Calculated properties

formula & symmetry & case & functional & remark & result & observed \\
\hline
MgZnO2 & P3m1 & Sn substituting for Zn, 1 in 9 & HSE06 & - & calculated largest energy gap near the Fermi level 2.064 eV; calculated gap between the highest occupied and lowest unoccupied levels 2.064 eV & MgZnO2 (alloy, P63mc): band gap = 4.5 eV (film) \\
Li2ReBr6 & P-31m & - & r²SCAN+rVV10 & not the ground state & formation enthalpy -1.2 eV per atom & - \\
(010)-oriented Al$_{3}$Au$_{2}$RhZrHf$_{2}$ surface & Amm2, no. 38 & 11.6 Å thick film & PBEsol & - & near-Fermi-level density of states (DOS, window half-width ≈ 0.2 eV) 0.590 states/eV per atom & - \\
AlZnY$_{2}$ & Fm$\bar{3}$m, no. 225 & Ag$_{\mathrm{Zn}}$, 1 in every 8 substituted & r²SCAN+D3(BJ)-ATM & - & substitution energy E$_{sub}$ 0.2 eV & - \\
WCo2Al & P4/mmm & (110) surface, 3.8 Å film & r2SCAN & - & calculated energy gap 0.0 eV & - \\
(101)-oriented Al$_{2}$Ru surface & I4/mmm, no. 139 & 8.8 Å thick film & r2SCAN & - & average nearest-neighbor distance ⟨d$_{NN}$⟩ 2.533 Å; separation of the film's two opposite outermost atomic planes 7.679 Å; min. internuclear distance 2.513 Å & - \\
Bi$_{8}$Mg$_{4}$Eu$_{3}$Sr & Amm2, no. 38 & - & PBEsol & - & mean atomic volume 29 Å³/atom & - \\
Cr$_{2}$MnTeO$_{8}$ & Cmmm, no. 65 & - & MS0 & not the ground state & largest local magnetic moment (spin contribution) 2.877 Bohr magnetons & - \\
GaZn$_{2}$CuSe$_{4}$ & R3m, no. 160 & neutral V$_{\mathrm{Zn}}$ (site 1 of 2), calculated in a cell of 32 atoms & r2SCAN & - & mean outward NN displacement Δr around the defect -0.078 Å; greatest distance moved by any host atom 0.247 Å & - \\
InPd$_{2}$SrSi & P4/nmm, no. 129 & Ca$_{\mathrm{Sr}}$, 25% Ca doping & MS-B86bl & - & near-Fermi-level density of states (DOS, window half-width ≈ 0.4 eV) 0.502 states/eV per atom & - \\
Ni$_{2}$BaP$_{3}$ & P2$_{1}$/c, no. 14 & - & r2SCAN & - & near-Fermi-level density of states (DOS, window half-width ≈ 0.4 eV) 0.257 states/eV per atom & - \\
Ba2Pd3AgSb4 & P-4m2 & neutral H interstitial, 30-atom cell & r2SCAN & - & greatest distance moved by any host atom 0.170 Å & - \\
MoCrY$_{2}$CSi$_{2}$ & Cm, no. 8 & - & PBEsol & - & mean atomic volume 16 Å³/atom & - \\
YZrGe & P4/nmm & - & PBEsol & without LO-TO splitting & ω$_{max}$(Γ) 234 cm-1 & - \\
VHf$_{2}$C$_{3}$ & P$\bar{3}$m1, no. 164 & Ge$_{\mathrm{C}}$ (next to 3 Hf and 3 V), 1 in every 12 substituted & LAK & doubtful: it includes the strain energy of another functional's geometry & substitution energy E$_{sub}$ 2.6 eV & - \\
Hf3Zn2 & P4/mmm & (110) surface, 9.1 Å film & WC & - & near-Fermi-level density of states (DOS, window half-width ≈ 0.2 eV) 1.007 states/eV per atom & - \\